DFT results

Calculations on TaHfSi2P2 (space group P4mm) with vdW-DF-cx yield a calculated band gap of 0.00 eV.

With HSE06, we obtain for Fe3Ag3O4 (space group R-3m) (remark: not the ground state) a density of states within about 0.2 eV of the Fermi level of 0.157 states/eV per atom, a spin polarisation near the Fermi level of -100 % and a largest spin moment on one atom of 3.213 μB.

Calculations on CoCu2Al3 (space group C2/m) with MACE-MPA-0 (machine-learned potential) yield a formation energy of -0.33 eV per atom.

With optB88-vdW, we obtain for CuAgHgGeSe3Te (space group P1) a density of states within about 0.4 eV of the Fermi level of 0.170 states/eV per atom.

With HSE06, we obtain for GeSbTe3 (space group P21/m) (pressure: 2 GPa) a calculated band gap of 0.00 eV.

Calculations on Co3Ni2 (space group C2/m) with r2SCAN yield a formation energy of -0.02 eV per atom.

Calculations on Ni3TeO6-type ScSbMn2O6 with PBEsol (remark: not the ground state) yield a formation energy of -1.94 eV per atom.

With SevenNet-l3i5 (machine-learned potential), we obtain for Sc3Se2O2 (space group C2/m) a formation energy of -2.36 eV per atom.

With HSE06, we obtain for Zr3W2 (space group I4/mmm) a bulk modulus of 111 GPa.

Calculations on CdSiN2 (space group I-42d) with HISS yield a calculated smallest direct gap of 4.509 eV.

With PET-OMat-S (machine-learned potential), we obtain for Ga2AlAsSb2 (space group P3m1) (+1.5% [0001] uniaxial strain) a lowest optical phonon at the zone centre (negative if imaginary) of 44.01 cm⁻¹.

When MgO2 (Pa-3) is measured, the optical gap is 4.41 eV (nanostructure, UV-Vis absorption). Calculations on MgO2 (space group Pa-3) (-3% biaxial strain in the (001) plane) with evGW0@PBEsol yield a calculated smallest direct gap of 8.154 eV.

With r2SCAN, we obtain for Ca4Sc2Ga4O13 (space group I-42m) a highest zone-centre vibration of the computed cell of 735.0 cm⁻¹ and an energy of mixing from Ca4Sc6O13 and Ca4Ga6O13 in the I-43m structure of 4.807 meV/atom.

With PBEsol, we obtain for 2H-BaNiO3 (space group P63/mmc) (-1.5% biaxial strain in the (10-10) plane) an energy relative to the unstrained cell of 4.123 meV/atom and a mean in-plane stress, positive in tension of -3.504 GPa.

Calculations on MgZnS2 (space group Pna21) with PBEsol yield a volume of 20.9 Å³ per atom.

Calculations on RaCd2As2 (space group P-3m1) with SCAN yield a volume of 28.5 Å³ per atom.

Calculations on AlRhF6 (space group R-3) with MS2 (remark: doubtful: it includes the strain energy of another functional's geometry) yield a formation energy of -2.47 eV per atom.

With HSE06, we obtain for TaNiSi (space group F-43m) (pressure: 15 GPa) (remark: without LO-TO splitting) a highest zone-center phonon of 351 cm⁻¹.

With PBEsol, we obtain for Sr3GeO5 (space group P-43m) a formation energy of -2.60 eV per atom.

Calculations on KIrSe2 (space group P-3m1) with optB88-vdW yield a lowest optical phonon at the zone centre (negative if imaginary) of 101.9 cm⁻¹.

With optB88-vdW, we obtain for CsIrSe2 (space group P63/mmc) an elastic constant C13 of 34.65 GPa, an elastic constant C33 of 76.93 GPa, an elastic constant C44 of 28.77 GPa, a Poisson's ratio (Hill average) of 0.272, a longitudinal speed of sound in a polycrystal of 3.631 km/s and a transverse speed of sound in a polycrystal of 2.032 km/s.

With PET-MAD-S 1.6+D3(BJ) (machine-learned potential), we obtain for MgZn2Cl6 (space group C2/m) a highest zone-centre vibration of the computed cell of 336.5 cm⁻¹.

Calculations on Nb2AuC (space group R-3m) (under biaxial strain of +1.5% in the (10-10) plane) with PBEsol yield a lowest optical phonon at the zone centre (negative if imaginary) of 72.42 cm⁻¹.

Calculations on TaNbCSn (space group P-3m1) with r2SCAN+SOC yield a volume of 15.8 Å³ per atom.